First-principles data

formula	symmetry	case	theory	remark	result	experimental value
Zn₃Hg₂S₃Te₂	R3m, rhombohedral	-	Stillinger-Weber (force field)	-	B0 83 GPa	-
KRbCs₂F₄	P2/m, monoclinic	-	PBEsol+SOC	-	calculated bandgap 5.41 eV	-
Ag₂CaGe₂	I4/mmm, tetragonal	+2% uniaxial strain along [110]	PET-MAD-S 1.6 (machine-learned potential)	-	lowest q = 0 optical phonon frequency ν_opt (minus sign if imaginary) 54.50 1/cm	-
CsRbLiInH6	P3m1	-	PET-MAD-S 1.6 (machine-learned potential)	-	cell volume per atom 17.2 Å3/atom	-
Mg2La3Ag	P4/mmm	-	HSE06	-	calculated bandgap 0.00 eV	-
monoclinic CaGe₂O₅	-	-1% biaxial strain in the (001) plane	r²SCAN	-	maximum distance from Ca to its first-shell neighbors 2.509 Å; (001) out-of-plane strain 0.634 %	-
L12 Ni₃Cr	-	+2% uniaxial strain along [001]	SevenNet-l3i5 (machine-learned potential)	-	cell volume per atom 11.2 Å3/atom	-
AlZnAuSc	F4̄3m, cubic	-	r²SCAN	-	lowest q = 0 optical phonon frequency ν_opt (minus sign if imaginary) 104.1 1/cm; electronic mean free path at T = 300 K 5.334 nm	-
B₃P₂Bi	P3m1, trigonal	-	LDA	-	electronic DOS in a window of about ±0.4 eV centered on the Fermi energy 0.101 states/eV per atom	-
Sc₂SeP	R3̄m, rhombohedral	-	WC	-	electronic DOS in a window of about ±0.2 eV centered on the Fermi energy 0.404 states/eV per atom; ⟨vF⟩ 5.387 10⁵ m/s	-
NbV3CN3	P3m1	-	HSE06	-	calculated bandgap 0.00 eV	-
AlScNAs	R3m, rhombohedral	-	HSE06	-	electronic DOS in a window of about ±0.2 eV centered on the Fermi energy 0.031 states/eV per atom	-
GaInAsSb	P3m1	+0.75% biaxial strain in the (11-20) plane	PET-MAD-S 1.6 (machine-learned potential)	-	cell volume per atom 29.0 Å3/atom	-
Na₂KCsS₂	P4mm, tetragonal	-	MGGAC	-	harmonic mean of the directional hole effective masses 1.605 mₑ	-
Nb3CrC4	Pm-3m	-2% biaxial strain in the (001) plane	PBEsol+DMFT	-	highest long-lived on-site d-electron moment in the paramagnetic (PM) phase 1.487 μ_B; maximum short-time (τ = 0) d-shell moment 2.354 μ_B; m*/m_band 2.444	-
strontium zinc oxide	R3̄m, rhombohedral	-	r2SCAN+D4	without LO-TO splitting	maximum zone-center phonon frequency (no LO-TO splitting) 773 1/cm	-
Sr₄K	R3̄m, rhombohedral	-	r²SCAN	-	cell volume per atom 59.0 Å3/atom	-
Ta₃Ti₂	R3̄m, rhombohedral	-	PBEsol	-	lowest q = 0 optical phonon frequency ν_opt (minus sign if imaginary) 79.39 1/cm	-
Ga2Al2P3Sb	R3m	-	r²SCAN	doubtful: the gap is so narrow that the bands may be inverted	average electron effective mass 0.13 mₑ	-
B20 nickel monosilicide	-	-1.2% uniaxial strain along [111]	TASK	-	electronic DOS in a window of about ±0.2 eV centered on the Fermi energy 0.285 states/eV per atom	-
magnesium telluride	R3m, rhombohedral	-0.5% biaxial strain in the (0001) plane	r2SCAN0	doubtful: the k-mesh, or the interpolation on it, may be too coarse	calculated minimum direct energy gap 4.321 eV	unstrained MgTe (F-43m): band gap 3.5 eV (quoted in the Experimental column of Table 1)
Ga₆Se₅S	P3m1, trigonal	+2.4% uniaxial strain along [1-100], other dimensions held	r2SCAN+D3(BJ)	-	average distance from each atom to its closest neighbor 2.434 Å; minimum first-shell coordination distance d_min of Ga 2.380 Å; maximum distance from Ga to its first-shell neighbors 2.472 Å	-
Nb₂TaSe₆H₃	Cm, monoclinic	-	SevenNet-0+D3(BJ) (machine-learned potential)	-	B0 74 GPa	-
AlNb₂N	P6₃/mmc, hexagonal	-	r2SCAN+rVV10	-	cell volume per atom 14.1 Å3/atom	-